Calculated properties

Rb2KNb3O9 in P3m1, No. 156
functional: hybrid DFT (HSE06)
density ρ: 5.210 g cm⁻³
mean NN distance: 2.049 Å
cell length a: 5.738 Å
lattice constant c: 7.071 Å
average distance between K and its 12 nearest neighbours: 2.871 Å
average distance between Rb and its 12 nearest neighbours: 2.881 Å

La3GeS2 in P-3m1, No. 164
functional: PET-OMat-S (machine-learned potential)
bulk modulus K: 66 GPa

ScTiPd6 in P4/mmm, No. 123, Ag incorporated on the Pd sublattice (next to 8 Pd and 4 Ti), 1 in 24
functional: PET-OMat-S (machine-learned potential)
substitutional energy: 0.70 eV

NbInS2(11-20) surface in P-6m2, No. 187, 9.8 Å film
functional: optB86b-vdW
remark: doubtful: it includes the strain energy of another functional's geometry
specific surface energy: 1.26 J/m2

TlNiGaF6(11-20) surface in P312, No. 149, 5.2 Å film
functional: hybrid DFT (HSE06)
largest single-site spin moment (m_max): 1.760 Bohr magnetons

HfSn2S3Se3 in P3m1, Sb substituting for S (site 2 of 3), 1 in 12
functional: rMS-RPBEl
remark: doubtful: the moment doesn't fit the electron count, so bands are partly filled on this k-mesh
total magnetization of the cell: 0.778 Bohr magnetons
largest single-site spin moment (m_max): 0.132 Bohr magnetons

Sr2Ca in I4/mmm, (110) surface, 8.7 Å film
functional: hybrid DFT (HSE06)
workfunction: 2.59 eV

YInO3 in P6_3cm, No. 185, Si incorporated on the In sublattice, 1 in 6
functional: vdW-DF2
substitutional energy: -1.59 eV

ordered Cd0.6Zn0.4S(100) surface in C2, No. 5, 8.9 Å film
functional: hybrid DFT (HSE06)
computed minimum direct energy gap: 2.300 eV

CoCu2(001) surface in P2/m, No. 10, 18.5 Å film
functional: DFT (PBEsol)
N(E) within ~0.2 eV of EF: 0.949 states/eV per atom
spin polarisation near the Fermi level: -63.93 %
largest single-site spin moment (m_max): 1.607 Bohr magnetons

GaB4As2P2Sb in P1
functional: PET-OMAD-S (machine-learned potential)
longitudinal acoustic velocity (polycrystalline average): 6.935 km/s
transverse wave speed cT in a polycrystalline solid: 4.208 km/s
Debye characteristic temperature from elastic data: 562.0 K

Mg2La4Ir5RhGa8 in I-42m, No. 121
functional: PET-OMAD-S (machine-learned potential)
ΔEf: -0.63 eV per atom

MgFe2 in P63/mmc, (10-10) surface, 8.3 Å film
functional: DFT (PBEsol)
N(E) within ~0.2 eV of EF: 0.987 states/eV per atom
spin polarisation near the Fermi level: -13.43 %
largest single-site spin moment (m_max): 2.423 Bohr magnetons

Sc6Sb5Se in C2/m, No. 12
functional: PET-OMAD-S (machine-learned potential)
softest optical mode frequency at q = 0 (negative if unstable): 60.75 cm⁻¹

KScSe2, (11-20) film, about 14 Å thick (on the ordered crystal's own axes), with Rb for the outermost K
functional: hybrid DFT (HSE06)
computed minimum direct energy gap: 2.406 eV

PdSeO3, neutral Se vacancy defect in a sheet, 40-atom cell
functional: MS-PBEl
total magnetization of the cell: 2 Bohr magnetons
largest single-site spin moment (m_max): 0.472 Bohr magnetons

TiMnPtAl in F-43m, No. 216
functional: HISS
computed minimum direct energy gap: 2.263 eV
hole effective mass mh* harmonically averaged over directions: 0.512 m0

α-PbO, Ag incorporated on the Pb sublattice, 12.5% Ag
functional: r2SCAN+D3(BJ)
computed largest eigenvalue gap in the neighborhood of the Fermi level: 0.785 eV
computed highest occupied to lowest unoccupied eigenvalue gap: 0.535 eV
measured: undoped PbO (tetragonal alpha-PbO, P4/nmm): band gap = 1.9 eV (optical measurement)

Ir3Ni(11-20) surface in P-6m2, No. 187, 4.0 Å film
functional: hybrid DFT (HSE06)
N(E) within ~0.2 eV of EF: 0.905 states/eV per atom

KSrRhH6 in F-43m, No. 216, Pt incorporated on the Rh sublattice, 1 in 8
functional: r2SCAN+D3(BJ)-ATM
remark: doubtful: the moment doesn't fit the electron count, so bands are partly filled on this k-mesh
total magnetization of the cell: 0.778 Bohr magnetons
largest single-site spin moment (m_max): 0.061 Bohr magnetons

Ga2SnTe in I-42d, (110) surface, 6.5 Å film
functional: HISS+SOC
computed minimum direct energy gap: 0.705 eV

NiAu5Cu6(010) surface in Cmmm, No. 65, 17.5 Å film
functional: r2SCAN+rVV10
N(E) within ~0.2 eV of EF: 0.279 states/eV per atom

ordered Cd0.125Zn0.875O in P3m1, No. 156
functional: DFT (PBEsol)
computed highest occupied to lowest unoccupied eigenvalue gap: 0.181 eV

Ga2AlSb3 in Pmm2, No. 25, neutral Ga-on-Sb antisite defect (site 1 of 4), 24-atom cell, from the pure elements
functional: DFT (r2SCAN)
formation enthalpy: 1.68 eV